First-principles data

PtMo4 (space group R-3m)
functional: r2SCAN+SOC
density of electronic states g(E) within roughly 0.2 eV on either side of the Fermi level: 0.754 states/eV per atom

AgIrSc2 (space group P4/mmm)
functional: DFT (PBEsol)
lowest zone-center optical phonon frequency (negative if imaginary): 49.99 cm⁻¹

spinel MgSc2Se4 (space group Fd-3m)
functional: evGW0@r2SCAN
calculated band gap: 2.80 eV
experiment: band gap = 2.3 eV (powder, optical absorption)

In4SiGeS2Te4 (space group Amm2)
functional: OFR2
density of electronic states g(E) within roughly 0.4 eV on either side of the Fermi level: 0.392 states/eV per atom

ZnFe2NiN (space group P4/mmm)
functional: r2SCAN meta-GGA
density of electronic states g(E) within roughly 0.2 eV on either side of the Fermi level: 0.472 states/eV per atom
near-EF spin polarization: -61.25 %
largest local spin magnetic moment μ_spin: 2.473 μB

KRb3Ge2As4 (space group Cm)
functional: r2SCAN meta-GGA
calculated band gap: 1.17 eV

ordered In0.2Ga0.8As (space group I-4m2)
functional: DFT (PBEsol)
lowest zone-center optical phonon frequency (negative if imaginary): 47.55 cm⁻¹
average lattice thermal conductivity at 300 K: 17.48 W/mK
κL perpendicular to c at 300 K: 20.21 W/mK
Tr(κL)/3 at 300 K with zero isotopic mass variance: 17.65 W/mK

Ge3SSe2 (space group C2/m)
functional: r2SCAN meta-GGA
formation enthalpy: -0.14 eV per atom

beta-Co2As2O7 (space group C2/m), at 5 GPa
functional: r2SCAN meta-GGA
net magnetic moment μ: 0.55 Bohr magnetons per atom

CuAuMnGeSe4 (space group I-4)
functional: DFT (PBEsol)
calculated band gap: 0.00 eV

AlInSbBi (space group Pmm2), (010)-plane biaxial strain: -0.8%
functional: r2SCAN+D3(BJ)
remark: doubtful: the gap is so narrow that the bands may be crossed or inverted
calculated smallest direct gap: 0.020 eV

sodium cyanamide (space group C2/m)
functional: MACE-MPA-0 (machine-learned potential)
mean atomic volume: 13.9 Å³/atom

GeSi5 (space group P3m1)
functional: PET-OMAD-S (machine-learned potential)
G_Hill: 48.70 GPa
Young's modulus (Voigt–Reuss–Hill average): 122.5 GPa
elastic stiffness coefficient c11: 157.0 GPa
elastic stiffness coefficient c12: 52.41 GPa
elastic stiffness coefficient c13: 43.37 GPa
elastic stiffness coefficient c33: 165.3 GPa

Al2GaB2N5 (space group R3m)
functional: r2SCAN meta-GGA
lowest zone-center optical phonon frequency (negative if imaginary): 116.9 cm⁻¹

InNi2Si2 (space group I4/mmm)
functional: DFT (PBEsol)
remark: without LO-TO splitting
highest-frequency Γ mode without LO–TO splitting: 456 cm⁻¹

Ge2TeS2Se (space group Cm)
functional: optB88-vdW
remark: doubtful: it includes the strain energy of another functional's geometry
ΔE_mix vs. Cm Ge2S3Se and Cm Ge2Te3Se: 17.42 meV atom⁻¹

Sc2InY2N5 (space group I4mm)
functional: HSEsol
mean atomic volume: 12.7 Å³/atom

Ti2ZrLuP2 (space group I4mm)
functional: DFT (PBEsol)
lowest zone-center optical phonon frequency (negative if imaginary): 128.0 cm⁻¹

TaNb2Au6Pb3 (space group Cmmm), on the lattice of TaNb2Au6Ga3
functional: r2SCAN meta-GGA
density of electronic states g(E) within roughly 0.4 eV on either side of the Fermi level: 0.449 states/eV per atom

Ca2H2BrI (space group P4mm), using the Sr2H2BrI cell parameters
functional: HSEsol
calculated smallest direct gap: 4.404 eV

AlGa5P4As2 (space group P3m1), uniaxially strained by +1% along [11-20]
functional: PET-OMat-S (machine-learned potential)
remark: without LO-TO splitting
highest-frequency Γ mode without LO–TO splitting: 429 cm⁻¹

RhZrLiGe (space group F-43m)
functional: PET-MAD-S 1.6 (machine-learned potential)
B0: 129 GPa

Sn3In5Au2 (space group P1)
functional: r2SCAN meta-GGA
density ρ: 8.825 g cm⁻³
average nearest-neighbor distance: 2.850 Å
lattice parameter a: 6.388 Å
b-axis lattice constant: 6.585 Å
lattice parameter c: 6.768 Å
avg. distance from Sn to its 4 NNs: 2.950 Å

Ta4Nb4MnFe (space group Cmmm)
functional: AM05
density of electronic states g(E) within roughly 0.4 eV on either side of the Fermi level: 0.888 states/eV per atom

MnFeAuC (space group P2/m)
functional: r2SCAN+rVV10
remark: doubtful: it includes the strain energy of another functional's geometry
ΔE_mix vs. R-3m Mn2AuC and R-3m Fe2AuC: 2.919 meV atom⁻¹

Heusler Co2MnGa (space group Fm-3m), +4.5% uniaxial strain along [111]
functional: DFT (PBEsol)
remark: without LO-TO splitting
highest-frequency Γ mode without LO–TO splitting: 273 cm⁻¹
experiment: Co2MnGa (Fm-3m): highest zone-centre phonon = 260 cm⁻¹ (film, room-temperature infrared reflectance and transmittance)

TaWNb8 (space group P-1)
functional: HSE06 hybrid DFT
calculated band gap: 0.00 eV

ordered GeS0.5Se1.5 (space group P-3m1)
functional: DFT-LDA
mean atomic volume: 21.0 Å³/atom

SrIn2F4 (space group I4/mmm)
functional: r2SCAN+rVV10
calculated band gap: 1.39 eV

CaTiNi2 (space group P4/mmm)
functional: DFT-LDA
density of electronic states g(E) within roughly 0.2 eV on either side of the Fermi level: 0.682 states/eV per atom
average vF: 3.300 10⁵ m/s

Al6TaCu (space group P4/mmm)
functional: PET-MAD-S 1.6 (machine-learned potential)
G_Hill: 53.77 GPa
Young's modulus (Voigt–Reuss–Hill average): 139.7 GPa
elastic stiffness coefficient c11: 213.2 GPa
elastic stiffness coefficient c12: 84.55 GPa
elastic stiffness coefficient c13: 70.14 GPa
elastic stiffness coefficient c33: 172.7 GPa

Th2P2Se (space group P-3m1)
functional: M06-2X
calculated band gap: 2.68 eV